Formula  Space group  System  measured  Theory  Remark  Result
Li2RhGa  F-43m  -  -  SevenNet-l3i5 (machine-learned potential)  without LO-TO splitting  highest phonon wavenumber at q = 0 (without LO–TO splitting) 423 cm^-1
HfSnS4  P21/c  -  -  PET-OMat-S (machine-learned potential)  -  formation enthalpy -0.8 eV atom⁻¹
WGeC2  P3m1  on the lattice of WSiC2  -  PBEsol  -  average nearest-neighbour interatomic distance 1.936 Å; mean distance between the germanium site and the 4 closest atoms 1.920 Å
WMn  Cmmm  +1.12% shear, axes [100] and [001]  -  vdW-DF-cx  -  D(EF) 0.845 states/eV per atom; mean Fermi speed 4.517 10⁵ m/s; spin polarization P close to the Fermi level 39.78 %; highest spin magnetic moment among all atomic sites 1.412 μB; energy relative to the unstrained structure 0.690 meV per atom; shearing stress 1.456 GPa
Ba2ZrTiO6  P4/mmm  +3% [001] uniaxial strain  -  rigid-ion Morse (force field)  -  energy relative to the unstrained structure 8.663 meV per atom; tension-positive uniaxial stress 6.404 GPa
Ni4ZnO5  Immm  ε_biax = +3% in the (001) plane, all other strains zero  -  SevenNet-0 (machine-learned potential)  -  energy relative to the unstrained structure 21.51 meV per atom; average in-plane stress (σxx + σyy)/2 (tensile > 0) 11.97 GPa
Pb2SSe  P4/nmm  +2.25% shear, axes [100] and [001]  -  rVV10  -  energy relative to the unstrained structure 0.818 meV per atom; shearing stress 0.399 GPa
SnPt3Se8  -  sheet  -  WC  -  theoretical smallest valence-to-conduction band gap at the same k-point 1.240 eV
BaSrHfZrO6  Pmmm  +2.25% shear strain between [001] and [010]  -  PBEsol  doubtful: the cells may differ in a second way, such as a distortion that only some of them made, so their differences needn't come from the stated change  directionally averaged hole effective mass (harmonic mean) 1.198 m_0; energy relative to the unstrained structure -0.905 meV per atom; shearing stress 2.004 GPa
cubic perovskite CsCdBr3  -  -  CsCdBr3 (P63/mmc): formation enthalpy -743 kJ/mol (powder, 298.1 K, solution calorimetry)  PBEsol  -  formation enthalpy -1.4 eV atom⁻¹
Ge5SiP6  -  2D sheet  -  PBEsol  -  EA 4.1 eV
Cu2CrSiO5  P4/nmm  -  -  r2SCAN  -  highest spin magnetic moment among all atomic sites 2.820 μB
Ga2Sb2Se3Te3  C2/m  -  -  MACE-MPA-0 (machine-learned potential)  without LO-TO splitting  highest phonon wavenumber at q = 0 (without LO–TO splitting) 180 cm^-1
LiAc4HgGe2  R-3m  -  -  optB86b-vdW  doubtful: it includes the strain energy of another functional's geometry  formation enthalpy -0.4 eV atom⁻¹
Mg6ZnS7  R-3m  +1.5% uniaxial strain along [0001], other dimensions held  -  PBE  -  directionally averaged hole effective mass (harmonic mean) 1.015 m_0; energy relative to the unstrained structure 1.720 meV per atom; tension-positive uniaxial stress 2.175 GPa
In8P3As5  Pm  Pm order with 54% unlike pairs  -  r2SCAN  -  formation enthalpy -0.4 eV atom⁻¹